Formula; Symmetry; System; Theory; Remark; Result; lab value
Nb3Mo2N5; C2/m; -; PET-OMat-S (machine-learned potential); -; lowest Γ-point phonon frequency excluding acoustic modes (imaginary reported as negative) -153.2 cm^-1; -
CsNaF2; R-3m, No. 166; -; PBEsol; -; static dielectric constant 9.6; -
VFe2Sn; Fm-3m, No. 225; -; PBEsol; not the ground state; highest spin magnetic moment among all atomic sites 0.583 μB; -
WTi3O8; C2/m, No. 12; -; PBEsol; doubtful; formation energy per atom -2.82 eV atom⁻¹; -
2H-indium monoarsenide; -; -3% biaxial strain in the (0001) plane; PBE; without LO-TO splitting; top zone-centre optical mode 214 cm^-1; InAs (P63mc): highest zone-centre phonon = 217.2 cm⁻¹ (nanostructure, 78 K, Raman scattering)
RbLiNb2O6; R3; -; HSE06@PBE; -; calculated band gap 5.95 eV; -
CaPbPt6O8; Pm-3, No. 200; -; PBE; -; "calculated density 12.48 g/cm3; mean nearest-neighbour distance 2.147 Å; cell parameter a 5.902 Å; average of the 8 shortest interatomic distances from the Pb site 2.655 Å"; -
alpha-Bi2SeO5; -; -1.5% biaxial strain in the (100) plane; PET-OMat-S+D3(BJ) (machine-learned potential); -; mean atomic volume 15.8 Å³/atom; unstrained Bi2SeO5 (Aem2): volume = 15.91 Å³/atom (293 K, diffraction)
P-aurous bromide; -; +2.4% biaxial strain in the (001) plane; PBE; -; average electron effective mass 0.95 m₀; -
Ag2GaAlTe4; I-4, No. 82; -; PBEsol; -; reciprocal of the direction-averaged inverse hole effective mass 0.165 m₀; -
Ge2SiC; Pmm2; +2% uniaxial strain along [010]; WC; -; calculated band gap 0.00 eV; -
Ge5Si3; P3m1, No. 156; +0.8% uniaxial strain along [1-100]; LDA; doubtful: the gap is so narrow that the bands may be crossed or inverted; calculated smallest direct gap 0.122 eV; -
Hf3C2; P63/mmc; -; PBEsol; -; mean atomic volume 14.9 Å³/atom; -
Hf3Ti2CrN6; Pm, No. 6; -; PET-OMat-S (machine-learned potential); -; "Voigt–Reuss–Hill shear modulus 134.6 GPa; VRH Young's modulus 339.6 GPa; Poisson's ratio ν_H in the Hill approximation 0.262; polycrystalline longitudinal elastic wave velocity v_l 6.449 km/s; polycrystalline transverse sound velocity 3.662 km/s; Debye temperature from elastic constants 552.1 K"; -
CuO; -; sheet; PBE; -; E_vac − E_F 5.16 eV; -
Ga3AlN4; Amm2; +1% uniaxial strain along [010]; PBE; -; calculated band gap 2.34 eV; Al0.25Ga0.75N (alloy, amorphous): optical gap = 4.1 eV (film, from transmission cutoff near 300 nm, UV-visible transmission)